First-principles data

Compound & Space group & observed & Theory & Result \\
\hline
Y2CrNiSi2C & Cm & - & r2SCAN & compression modulus 125 GPa \\
BaCaLa2In4 & R-3m & - & r2SCAN & V/N 32 Å³ per atom \\
Ti5GaTe2 & I4/mcm & - & r2SCAN & bulk resistivity times mean free path along the axis where the product is largest 24.5 ×10⁻¹⁶ Ω m²; degree of spin polarization of the current 1 % \\
Cr9Ru4 & R-3m & - & r2SCAN & Bader volume averaged over Cr sites 10.5 Å^3; Bader volume averaged over Ru sites 16.5 Å^3 \\
CaY5In6 & Immm & - & r2SCAN & reflectance at a wavelength of 450 nm 64 %; reflectance at a wavelength of 550 nm 61 %; reflectance at a wavelength of 633 nm 59 %; reflectance at a wavelength of 650 nm 59 % \\
K2Cu(CO3)2 & Fdd2 & volume 14.11 Å³/atom (diffraction) & r²SCAN+U & V/N 14 Å³ per atom \\
C7H5ClN2O2 & P-1 & - & r²SCAN+rVV10 & elastic shear modulus 5.4 GPa; Young modulus 14.1 GPa; Poisson's ratio 0.30; calculated density 1.63 g/cm³; bulk modulus under hydrostatic loading 10.4 GPa; universal anisotropy index (5G_V/G_R + K_V/K_R − 6) 8.4 \\
Mg14CrVO16 & P4/mmm & - & HSE06 & magnitude of the largest Cr magnetic moment within atomic spheres 3.18 Bohr magnetons; magnitude of the largest V magnetic moment within atomic spheres 2.18 Bohr magnetons \\
CaCdI4 & C2/m & - & r²SCAN+rVV10 & m_h* normal to the bc plane 0.68 mₑ; b-axis hole mass m_h,b 3.4 mₑ; hole effective mass along the c axis 3.8 mₑ \\
K2NHS2O6 & C2/c & - & r2SCAN & average QTAIM charge of K 0.90 e; average QTAIM charge of N -1.58 e; average QTAIM charge of H 0.50 e; average QTAIM charge of S 3.93 e; average QTAIM charge of O -1.43 e \\
RbNa2Sn2Cl7 & Imm2 & - & r²SCAN+rVV10 & ΔE(VB1–VB2) 0.36 eV \\
V3C & Cmcm & - & r2SCAN & single-crystal elastic constant C44 149 GPa; single-crystal elastic constant C55 185 GPa; single-crystal elastic constant C66 115 GPa \\
Ru2ZrSn & P4/mmm & - & r2SCAN & Bader volume averaged over Ru sites 18.8 Å^3; Bader volume averaged over Zr sites 12.4 Å^3; Bader volume averaged over Sn sites 16.6 Å^3 \\
Na2CaGeCl6 & R3 & - & r²SCAN+rVV10 & germanium 4s occupation number per atom 2.0; centroid of the occupied Ge 4s PDOS (E_VBM = 0) -5.38 eV; germanium 4p occupation number per atom 1.4; chlorine 3p occupation number per atom 5.6; centroid of the occupied Cl 3p PDOS (E_VBM = 0) -2.11 eV \\
Na3Bi2ScTe6 & C2/m & - & r²SCAN+rVV10 & V/N 31 Å³ per atom \\
Ba8Ag2In & C2/m & - & r2SCAN & V/N 47 Å³ per atom \\